Within r²SCAN, La2IrPtC [P4/mmm] is found to have a V/N of 21.7 Å³ per atom.
ScPtCu [Cmcm] was studied in r²SCAN, where its V/N equals 15.5 Å³ per atom.
Within r²SCAN, Ti$_{2}$Pt$_{2}$GaSb [I-42d, #122] is found to have a V/N of 18.8 Å³ per atom.
Within r2SCAN+rVV10, C$_{16}$H$_{16}$N$_{2}$O$_{4}$ [P-1, #2] is found to have a V/N of 8.6 Å³ per atom. When it is measured, the volume is 9.40 Å³/atom (173 K, diffraction).
SrAg5F8 [I-4m2] was studied in r²SCAN, where its V/N equals 14.9 Å³ per atom.
Within r2SCAN+U, K$_{3}$Cu$_{2}$FeF$_{9}$ [P-3m1, #164] is found to have a V/N of 13.3 Å³ per atom.
Co$_{2}$CuAl$_{3}$ [P4/mmm, #123] was studied in r²SCAN, where its V/N equals 11.9 Å³ per atom.
Within r²SCAN, Co$_{5}$CuGa$_{4}$ [P4/mmm, #123] is found to have a V/N of 11.7 Å³ per atom.
Within r²SCAN, CdSiAs$_{2}$ [P-4m2, #115] is found to have a V/N of 24.0 Å³ per atom.
Within r²SCAN, Sm$_{3}$InS$_{6}$ [Pnnm, #58] is found to have a V/N of 22.4 Å³ per atom. Experimentally, it has a volume of 21.95 Å³/atom (diffraction).
Within r²SCAN, SrAl2 [Imma] is found to have a V/N of 25.1 Å³ per atom.
YPdAl [Pbcm, #57] was studied in r²SCAN, where its V/N equals 19.9 Å³ per atom.
Pd$_{6}$Cu$_{5}$S [Immm, #71] was studied in r²SCAN, where its V/N equals 13.4 Å³ per atom.
Sr$_{6}$Se$_{5}$ [C2/m, #12] was studied in r2SCAN+rVV10, where its V/N equals 32.9 Å³ per atom.
Zn$_{2}$SnSb$_{3}$ [Cc, #9] was studied in r2SCAN+rVV10, where its V/N equals 29.6 Å³ per atom.
Within r2SCAN+rVV10, Fe(SCN)$_{2}$ [C2/m, #12] is found to have a V/N of 16.4 Å³ per atom. As measured, Fe(SCN)2 (C2/m) has a volume of 16.92 Å³/atom (10 K, diffraction).